{"formula": "ordered Si1.5Ge0.5C", "sg": "P63mc", "xc": "PET-OMat-S (machine-learned potential)", "lowest optical phonon at the zone centre (negative if imaginary) [cm⁻¹]": 53.47}
{"formula": "Mg3Mn4O7", "sg": "Immm", "case": "(100) biaxial strain, ε∥ = -3.6%, ε⊥ = 0", "xc": "DFT (PBEsol)", "density of states within about 0.4 eV of the Fermi level [states/eV per atom]": 0.338, "spin polarisation near the Fermi level [%]": 5.21, "largest spin moment on one atom [μB]": 3.967, "energy relative to the unstrained cell [meV/atom]": 28.67, "mean in-plane stress, positive in tension [GPa]": -12.65}
{"formula": "Bi2RuScO6", "sg": "R3", "xc": "MACE-MPA-0 (machine-learned potential)", "elastic constant C44 [GPa]": 50.55, "Poisson's ratio (Hill average)": 0.315, "longitudinal speed of sound in a polycrystal [km/s]": 4.307, "transverse speed of sound in a polycrystal [km/s]": 2.240, "elastic Debye temperature [K]": 313.3}
{"formula": "LiSc", "sg": "P4mm", "xc": "PET-OMat-S (machine-learned potential)", "energy relative to the P4/nmm order with 17% unlike pairs [meV/atom]": 49.62}
{"formula": "K3B2Nb3O12", "sg": "P31m", "case": "+2.4% isotropic strain within the (0001) plane", "xc": "PBE0@PBE", "theoretical band gap [eV]": 4.64}
{"formula": "ordered Zr0.5Ti0.5N", "sg": "P4/mmm", "case": "(100) biaxial strain, ε∥ = +2.25%, ε⊥ = 0", "xc": "vdW-DF2", "density of states within about 0.2 eV of the Fermi level [states/eV per atom]": 0.461, "mean Fermi velocity [10⁵ m/s]": 6.607}
{"formula": "ordered Ta0.5Nb0.5P", "sg": "Imm2", "case": "+0.5% isotropic strain within the (010) plane", "xc": "DFT-LDA", "lowest optical phonon at the zone centre (negative if imaginary) [cm⁻¹]": 162.6}
{"formula": "AgCo", "sg": "P-6m2", "xc": "DFT (PBEsol)", "density [g/cm³]": 10.06, "mean distance to the nearest neighbour [Å]": 2.665, "lattice constant a [Å]": 2.665, "lattice constant c [Å]": 4.475, "mean distance from the Co site to its 12 nearest neighbours [Å]": 2.690}
{"formula": "VS2", "case": "two-dimensional structure, biaxial strain ε∥ = +1%", "xc": "r2SCAN meta-GGA", "ionization energy [eV]": 6.29}
{"formula": "RuRhNi", "sg": "P3m1", "case": "cell parameters taken from RuCoNi", "xc": "r2SCAN meta-GGA", "density of states within about 0.2 eV of the Fermi level [states/eV per atom]": 1.290, "mean Fermi velocity [10⁵ m/s]": 3.817}
{"formula": "ZrO2", "sg": "P42/nmc", "case": "(110) biaxial strain, ε∥ = +3%, ε⊥ = 0", "xc": "DFT (PBE)", "energy relative to the unstrained cell [meV/atom]": 21.69, "mean in-plane stress, positive in tension [GPa]": 9.641}
{"formula": "BaFe2ZrO6", "sg": "P4/mmm", "xc": "r2SCAN meta-GGA", "remark": "doubtful", "largest spin moment on one atom [μB]": 3.216}
{"formula": "Cr2Fe2C", "sg": "P4/mmm", "xc": "WC", "remark": "doubtful", "density of states within about 0.2 eV of the Fermi level [states/eV per atom]": 0.868}
{"formula": "bcc In", "xc": "DFT (PBE)", "volume [Å³/atom]": 27.8, "observed": "In (I4/mmm): volume 25.49 Å³/atom (diffraction)"}
{"formula": "PrLuAgZn", "sg": "P4mm", "case": "on the lattice of PrScAgZn", "xc": "DFT (PBEsol)", "remark": "doubtful", "density of states within about 0.2 eV of the Fermi level [states/eV per atom]": 2.910, "spin polarisation near the Fermi level [%]": 77.72, "largest spin moment on one atom [μB]": 2.103}
{"formula": "ordered W0.5Mo0.5SeTe", "sg": "Imm2", "case": "+3% [001] uniaxial strain, lateral dimensions fixed", "xc": "PBE+D3(BJ)", "mean electron mass [m_e]": 0.58}
{"formula": "CdSn3O4", "sg": "P4/mmm", "xc": "DFT (PBE)", "energy of formation [eV/atom]": -0.89}
{"formula": "cubic perovskite BaGeO3", "sg": "Pm-3m", "xc": "r2SCAN meta-GGA", "energy of formation [eV/atom]": -2.36}
{"formula": "SnHgTeSe", "case": "sheet, -0.75% uniaxial strain in its plane, at right angles to a shortest lattice vector", "xc": "DFT (PBE)", "lattice constant a [Å]": 5.929, "lattice constant b [Å]": 5.944, "mean distance to the nearest neighbour [Å]": 2.914, "height between the outermost atoms [Å]": 3.733, "shortest distance from Se to its first shell of neighbours [Å]": 2.712, "longest distance from Se to its first shell of neighbours [Å]": 2.987}
{"formula": "KRuMnAs2", "sg": "I-4m2", "xc": "DFT (PBEsol)", "density of states within about 0.2 eV of the Fermi level [states/eV per atom]": 0.475, "spin polarisation near the Fermi level [%]": -47.81, "largest spin moment on one atom [μB]": 2.497}
{"formula": "SrZrPd2Bi2", "sg": "R3m", "case": "+0.5% [1-100] uniaxial strain", "xc": "DFT (PBEsol)", "energy relative to the unstrained cell [meV/atom]": 0.163, "uniaxial stress, positive in tension [GPa]": 0.478}
{"formula": "ordered SrW0.5Mo0.5O3", "sg": "Fm-3m", "xc": "DFT (PBEsol)", "remark": "doubtful: differences from other cells or methods may come from unequal k-meshes, smearings or other settings", "largest spin moment on one atom [μB]": 0.286}
{"formula": "Ga3BP4", "sg": "R3m", "xc": "DFT-LDA", "mean electron mass [m_e]": 0.26}
{"formula": "MnFeCo3Ni3", "sg": "P-4m2", "case": "+2.4% isotropic strain within the (001) plane", "xc": "DFT-LDA", "density of states within about 0.2 eV of the Fermi level [states/eV per atom]": 1.235, "spin polarisation near the Fermi level [%]": 12.51, "largest spin moment on one atom [μB]": 2.464}